ordered Sc2In0.5Al0.25Ga0.25 [No. 44] / LAK (remark: doubtful: it includes the strain energy of another functional's geometry) / formation energy per atom -0.41 eV per atom
RbKO [F-43m] / DD-r2SCANH / calculated minimum vertical band gap 4.703 eV
AlB2-type VB2 [P6/mmm], +4.5% shear strain between [0001] and [1-100] / DFT-HSE06 (remark: without LO-TO splitting) / maximum zone-center phonon frequency (no LO-TO splitting) 960 cm⁻¹
Al2CTe [No. 122] / DFT-PBEsol / cell volume per atom 18.5 Å³/atom
cobalt aluminide [No. 198] / OFR2 (remark: doubtful: the gap is so narrow that the bands may be crossed or inverted) / calculated minimum vertical band gap 0.027 eV
Cd5PbS4Te2 [No. 1] / DFT-r2SCAN / cell volume per atom 29.6 Å³/atom
MnP-type PtGe [Pnma], +0.75% biaxial strain in the (100) plane / HSE12s+SOC / cell volume per atom 16.3 Å³/atom; vs experiment: unstrained PtGe (Pnma): volume 16.14 Å³/atom (diffraction)
Au2InZn3 [No. 115] / DFT-PBEsol / formation energy per atom -0.13 eV per atom
Cs2FeGeTe4 [No. 121] / DFT-r2SCAN (remark: doubtful) / electron effective mass 1.37 m0
ordered RbLi2P0.5Sb0.5 [No. 25] / PBEsol+D4 / bulk modulus K 20 GPa
Cl2FOP [No. 14], at 2 GPa / G0W0+BSE / electron–hole binding energy of the lowest direct excitonic state 2.594 eV / lowest bright exciton energy 7.151 eV / RI at 589 nm (incl. excitons) 1.643
As2Mg [No. 98] / DFT-HSE06 / calculated bandgap 1.51 eV
Ag2InAlTe2Se2 [P1] / DFT-r2SCAN / cell volume per atom 29.2 Å³/atom
Rb2TeI6 [Fm-3m], on the lattice of Cs2TeI6 / DFT-PBEsol (remark: without LO-TO splitting) / maximum zone-center phonon frequency (no LO-TO splitting) 162 cm⁻¹
Cs2F4Sr [No. 139], -0.5% biaxial strain in the (001) plane / DFT-PBEsol / strain energy per atom 0.264 meV atom⁻¹ / mean in-plane stress (negative in compression) -0.366 GPa
AuLa2Zn [No. 6] / vdW-DF3-opt2 / cell volume per atom 26.7 Å³/atom
AgBiBr3Cl3Fr2 [No. 42] / DFT-HSE06 (remark: doubtful: it includes the strain energy of another functional's geometry) / mixing enthalpy with respect to Fm-3m Fr2AgBiCl6 and Fm-3m Fr2AgBiBr6 4.114 meV atom⁻¹
Ba2TlTaO6 [Fm-3m] / SCAN+rVV10 / cell volume per atom 14.8 Å³/atom
AsBiY2 [No. 129] / DFT-HSE06 / DOS near EF (about ±0.2 eV) 0.124 states/eV per atom
HfSnZr [No. 129] / DFT (LDA) (remark: doubtful: it includes the strain energy of another functional's geometry) / formation energy per atom -0.46 eV per atom
Ga5Al2NAs6 [R3m] / DFT-r2SCAN / formation energy per atom -0.37 eV per atom
N3WY [No. 63] / DFT (LDA) / cell volume per atom 13.1 Å³/atom
C4MoSiV2 [No. 156], -0.5% biaxial strain in the (0001) plane / DFT-HSE06 / calculated bandgap 0.00 eV
Pt3V2Zn [No. 123], +1.5% uniaxial strain along [001] / SevenNet-l3i5 (machine-learned potential) (remark: without LO-TO splitting) / maximum zone-center phonon frequency (no LO-TO splitting) 275 cm⁻¹